Simulation summary

* LuFe2ScO6 (P3): DFT-r2SCAN calculated band gap 1.23 eV; vs observed: Lu0.5Sc0.5FeO3 (alloy, hexagonal, P63cm): band gap 1.75 eV (300 K, UV-Vis absorption)
* MgBe$_{2}$As$_{2}$ (P$\bar{3}$m1, trigonal), (10$\bar{1}$1) surface plane: DFT-r2SCAN surface energy 0.50 J/m2
* CdPt$_{3}$O$_{6}$ (Cmmm, orthorhombic), temperature: 300, mass of: Cd, mass: 24.3: Boltzmann equation in r2SCAN, with Cd's mass set to 24.3 share of the lattice thermal conductivity that is tunnelling between modes at 300 K by the Boltzmann equation in r2SCAN, with one element's mass changed 0.33 %, share of the heat-carrying phonons' scattering that is by four-phonon collisions at 300 K by the Boltzmann equation in r2SCAN, with one element's mass changed 3.7 %, free path beyond which half of the heat is carried at 300 K by the Boltzmann equation in r2SCAN, with one element's mass changed 158.7 nm, lattice thermal conductivity along a at 300 K by the Boltzmann equation in r2SCAN, with one element's mass changed 49.86 W/(m K), lattice thermal conductivity along b at 300 K by the Boltzmann equation in r2SCAN, with one element's mass changed 38.14 W/(m K), lattice thermal conductivity along c at 300 K by the Boltzmann equation in r2SCAN, with one element's mass changed 60.72 W/(m K)
* chalcopyrite MgSnAs2 (I-42d), temperature: 300, mass of: As, mass: 121.8: Boltzmann equation in r2SCAN+rVV10, with As's mass set to 121.8 mean lattice thermal conductivity at 300 K by the Boltzmann equation in r2SCAN, with one element's mass changed 13.67 W/(m K), lattice thermal conductivity in its best direction at 300 K by the Boltzmann equation in r2SCAN, with one element's mass changed 14.35 W/(m K), lattice thermal conductivity in its worst direction at 300 K by the Boltzmann equation in r2SCAN, with one element's mass changed 13.34 W/(m K), ratio of the best direction's lattice thermal conductivity to the worst's at 300 K by the Boltzmann equation in r2SCAN, with one element's mass changed 1.08, mean lattice thermal conductivity with one isotope of each element at 300 K by the Boltzmann equation in r2SCAN, with one element's mass changed 13.87 W/(m K), mean width of the phonons, as a share of their frequency, at 300 K by the Boltzmann equation in r2SCAN, with one element's mass changed 0.75 %
* Sc12MgNi6 (Im-3): DFT-r2SCAN bulk modulus 70 GPa
* AgCoF$_{6}$ (P$\bar{1}$, triclinic), temperature: 300: DFT-r2SCAN share of the heat-carrying phonons' scattering that is by four-phonon collisions at 300 K by the Boltzmann equation in r2SCAN 15.1 %, free path beyond which half of the heat is carried at 300 K by the Boltzmann equation in r2SCAN 14.6 nm
* Au$_{2}$Cd$_{3}$In (P3m1, trigonal), start: r²SCAN: G₀W₀@r2SCAN lifetime of electrons at 2 eV by G0W0 13.6 fs, inelastic mean free path of electrons at 2 eV by G0W0 14.8 nm, lifetime of holes at 2 eV by G0W0 9.8 fs, inelastic mean free path of holes at 2 eV by G0W0 9.5 nm, inelastic mean free path of electrons at 5 eV by G0W0 2.6 nm
* TlMn$_{2}$Cl$_{6}$ (P$\bar{3}$1m, trigonal), (11$\bar{2}$1) surface plane: r2SCAN+U+rVV10 (remark: may be polar) surface energy 0.35 J/m2
* VS$_{3}$ (P2$_{1}$/m, monoclinic): r2SCAN+rVV10 volume 17.8 Å³/atom
* tetragonal PbBi$_{2}$Nb$_{2}$O$_{9}$: r2SCAN with the gap of HSE06, with independent particles highest principal long-wave refractive index 2.46, energy of the single oscillator that stands for its dispersion 7.1 eV
* LuZn3GaO6 (R3m), (10-11) surface: DFT-r2SCAN surface energy 1.11 J/m2
* Zr$_{3}$NiH (Cmcm, orthorhombic): DFT-r2SCAN net magnetic moment 0.00 μB/atom
* Ti$_{3}$Pt$_{2}$Zn (Pmma, orthorhombic): DFT-r2SCAN largest atomic moment 0.71 μB, magnetisation 0.00 T, size of the spin polarisation at Fermi level 0.00 %, lead of parallel spins over the best other order -17 meV per magnetic atom
* rhodochrosite (manganous carbonate) (R-3c, No. 167): r2SCAN+U density 3.69 g/cm³, energy above competing phases -161 meV/atom; vs observed: density 3.7 g/cm³ (hexagonal, 298 K)
* Tc8Co (I4/mmm), (100) surface: DFT-r2SCAN surface energy 2.75 J/m2
* BaZnB$_{2}$O$_{5}$ (C2, monoclinic): DFT-HSE06 calculated least direct gap 5.93 eV
* CuMnInSe$_{3}$ (P$\bar{4}$, tetragonal): r2SCAN+rVV10 calculated Kane energy of the transition across the least direct gap 1.17 eV
* CsCl-type RuSi (Pm-3m), (110) surface: DFT-r2SCAN surface energy 1.68 J/m2
* PrMgGa$_{3}$ (Cmcm, orthorhombic): DFT-r2SCAN phonon-limited resistivity at 300 K along the best direction in r2SCAN 29.05 μΩ cm
* ZrGeO$_{4}$ (Cmmm, orthorhombic): DFT-r2SCAN bulk modulus 229 GPa; vs observed: ZrGeO4 (I41/a): bulk modulus 238 GPa (high-pressure angle-dispersive powder X-ray diffraction)
* AgZnGaTe3 (C2221), temperature: 300, grain: 20: Boltzmann equation in r2SCAN+rVV10 mean lattice thermal conductivity at 300 K by the Boltzmann equation in r2SCAN 2.62 W/(m K), lattice thermal conductivity in its worst direction at 300 K by the Boltzmann equation in r2SCAN 2.16 W/(m K), ratio of the best direction's lattice thermal conductivity to the worst's at 300 K by the Boltzmann equation in r2SCAN 1.33, mean width of the phonons, as a share of their frequency, at 300 K by the Boltzmann equation in r2SCAN 2.19 %, share of the lattice thermal conductivity that is tunnelling between modes at 300 K by the Boltzmann equation in r2SCAN 4.63 %, mean lattice thermal conductivity in r2SCAN with dispersion forces at 300 K in grains of 20 nm 0.936 W/(m K)
* Na$_{2}$BeSnS$_{4}$ (I$\bar{4}$, tetragonal): DFT-HSE06 formation energy -0.98 eV/atom
* TlSbP$_{2}$Se$_{6}$ (P2$_{1}$, monoclinic): r2SCAN+rVV10 density 5.29 g/cm³, energy above competing phases -18 meV/atom, cohesive energy 3.11 eV/atom
* CsV$_{3}$O$_{6}$(SeO$_{3}$)$_{2}$ (P6$_{3}$, hexagonal): r2SCAN+U calculated least direct gap 2.88 eV